| Compound | Space group | Functional | Atomic volume [Å^3/atom] | experiment |
|---|---|---|---|---|
| LuPt<sub>2</sub>Si<sub>2</sub> (lutetium platinum silicide) | I4/mmm | PET-OMat-S (machine-learned potential) | 17.0 | volume = 16.67 Å³/atom (diffraction) |
| TaNb2C2 | Immm | r²SCAN | 13.1 | - |